DFT results

Q: What does DFT-PBEsol give for Mn2CoBi3S6 [C2/m]?
A: The volume is 19.7 Å³/atom.

Q: What does PBEsol0 give for Ca2Ag2BiSb [Pmc21]?
A: The volume is 24.9 Å³/atom.

Q: What does DFT-HSE06 give for ZnCd2Hg4STe6 [Cm]?
A: The volume is 32.9 Å³/atom.

Task: estimate the MACE-MPA-0 (machine-learned potential) result for Ta2W2Ir [I4/mmm].
Answer: volume 16.5 Å³/atom

Q: What does DFT-PBEsol give for HgZn2S2Se [R3m]?
A: The volume is 22.1 Å³/atom.

Task: estimate the DFT-r2SCAN result for Ti3Te [Pm-3m].
Answer: volume 17.6 Å³/atom

Q: What does r2SCAN+rVV10 give for Cs2NaMnH6 [P-3m1]?
A: The volume is 18.2 Å³/atom.

Task: estimate the PET-OMAD-S (machine-learned potential) result for Ag2ZnIn2S5 [Cm].
Answer: volume 22.8 Å³/atom

Task: estimate the DFT-r2SCAN result for layered perovskite Sr2RuO4 [I4/mmm].
Answer: volume 13.6 Å³/atom
Experiment gives it a volume of 13.75 Å³/atom (diffraction).

Task: estimate the EAM (force field) result for Ta4Mo [R-3m].
Answer: volume 17.5 Å³/atom

Task: estimate the DFT-r2SCAN result for Ba4Zn2BiSb3 [Cm].
Answer: volume 37.2 Å³/atom

Task: estimate the PET-OMat-S (machine-learned potential) result for MnCuFe8Pd4Ni2 [I4/mmm].
Answer: volume 12.7 Å³/atom

Task: estimate the r2SCAN+D3(BJ) result for AsPSe3 [C2/m].
Answer: volume 23.3 Å³/atom

Task: estimate the SevenNet-0 (machine-learned potential) result for Ta4FeCo [I422].
Answer: volume 15.6 Å³/atom

Q: What does DFT-r2SCAN give for Zn2GeTe4 [I-42m]?
A: The volume is 31.0 Å³/atom.

Q: What does DFT-PBEsol give for CsRbIn2Br4 [C2]?
A: The volume is 39.0 Å³/atom.